First-principles data

HBrO in P2₁2₁2₁ by HSE06 → calculated least direct gap 3.11 eV
Sc₂Te₃ in Fddd by HSE06 → calculated least direct gap 0.60 eV
Rb₃GeS₃ in C2/m by HSE06 → calculated least direct gap 3.42 eV
calcite LuBO3 in R-3c by HSE06 → calculated least direct gap 7.35 eV
Li4ScF7 in F-43m by HSE06 → calculated least direct gap 9.65 eV
KTlO in C2/m by HSE06 → calculated least direct gap 2.47 eV
LiSrH2I in Cmcm by r²SCAN → calculated least direct gap 4.30 eV
Tl2HgSnTe4 in I-42m by HSE06 → calculated least direct gap 0.83 eV
PrAgCl₄ in P3 by HSE06 (remark: 4f levels left out) → calculated least direct gap 4.96 eV
SrB2O4 in Pbcn by r²SCAN+rVV10 → calculated least direct gap 5.75 eV
CsCuMgTe₂ in I4̄m2 by HSE06 → calculated least direct gap 2.87 eV
GaOF in Pmn2₁ by HSE06 → calculated least direct gap 3.90 eV
NaBiTi₂O₆ in R3 by HSE06 → calculated least direct gap 4.28 eV, density 6.01 g/cm³ [measured: Na0.5Bi0.5TiO3 (alloy, rhombohedral perovskite, R3c): density = 6.01 g/cm³ (ceramic, X-ray density, powder XRD Rietveld); NaBiTi2O6 (alloy, R3c): band gap = 3.26 eV (diffuse reflectance)]
In₂GeSiO₆ in P3̄1c by HSE06 → calculated least direct gap 3.88 eV, density 5.07 g/cm³, energy above competing phases 45 meV/atom
LaPaN2Se in Amm2 by HSE06 → calculated least direct gap 2.78 eV
RbAsCl₆ in R3̄ by HSE06 → calculated least direct gap 2.65 eV
Hg₂PI in P4̄m2 by r²SCAN → calculated least direct gap 0.56 eV
LiClF₂ in C2/c by r²SCAN+rVV10 → calculated least direct gap 3.38 eV
RbInSi₂S₆ in P1 by HSE06 → calculated least direct gap 4.14 eV
AcHO in R3̄m by HSE06 → calculated least direct gap 4.85 eV
CuFe₂GaTe₄ in I4̄2m by HSE06 → calculated least direct gap 1.79 eV
CsScF₄ in P4/mmm by HSE06 → calculated least direct gap 8.42 eV
BeTiO₃ in Amm2 by r²SCAN → calculated least direct gap 3.04 eV
KGe2I5 in I4/mcm by HSE06 → calculated least direct gap 1.92 eV
TeO₂ in Fdd2 by r²SCAN → calculated least direct gap 4.38 eV [measured: TeO2 (alpha-TeO2 (paratellurite), P41212): smallest direct gap = 3.79 eV (powder, diffuse reflectance spectroscopy)]
MgP₂O₆ in P4₃2₁2 by r²SCAN+rVV10 → calculated least direct gap 6.17 eV
NH₄GeBr₃ in R3 by HSE06 → calculated least direct gap 2.12 eV
Rb₂PdP₂ in Cmcm by HSE06 → calculated least direct gap 2.00 eV
Cs₂KIrBr₆ in Fm3̄m by HSE06 → calculated least direct gap 3.01 eV, calculated band gap with spin-orbit coupling 2.78 eV
Cr₂O₃ in R3̄c by r²SCAN+U → calculated least direct gap 3.10 eV [measured: Cr2O3 (corundum, R-3c): smallest direct gap = 3.2 eV (film, 300 K, UV-Vis-IR absorption)]
CaSiN₂ in Pca2₁ by HSE06 → calculated least direct gap 5.18 eV [measured: CaSiN2 (orthorhombic, Pbca): optical gap = 4.16 eV (approximate value, diffuse reflection spectrum)]
InSnF₅ in P4 by HSE06 → calculated least direct gap 5.14 eV